Computed values

Measurements on KAlO2 (Pbca) find a volume of 14.35 Å³/atom (diffraction). When KAlO2 (Pna21) is calculated with AM05, the atomic volume is 14.9 Å^3/atom. We ran PBEsol on SrO2 (Immm) and found that its static dielectric constant is 9.5. We ran r2SCAN on Ag3GaP2O8 (C2/m) and found that its static dielectric constant is 14.8. In experiments on Ga2O3 (R-3c), the bulk modulus is 220 GPa (powder, synchrotron X-ray diffraction in a diamond-anvil cell). When alpha-Ga2O3 (R-3c) is calculated with PBEsol, the bulk modulus B0 is 219 GPa.